Simulation summary

| Formula | Space group | System | experiment | Theory | Calculated VBM–CBM gap [eV] |
|---|---|---|---|---|---|
| BaCa2PbO | P4/mmm, No. 123 | ε_biax = +1% in the (100) plane | - | hybrid DFT (HSE06) | 0.00 |
| rock-salt vanadium carbide | - | ε_biax = -2% in the (001) plane | unstrained VC (NaCl type, Fm-3m): band gap 0 eV (a metal, no gap) | LDA (VWN) | 0.00 |
| vanadium dioxide | Imma, No. 74 | - | VO2 (monoclinic M1, P21/c): band gap 0.6 eV | MS2 | 0.00 |
| TaMoS2Te2 | P3m1, No. 156 | - | - | r2SCAN+rVV10 | 0.00 |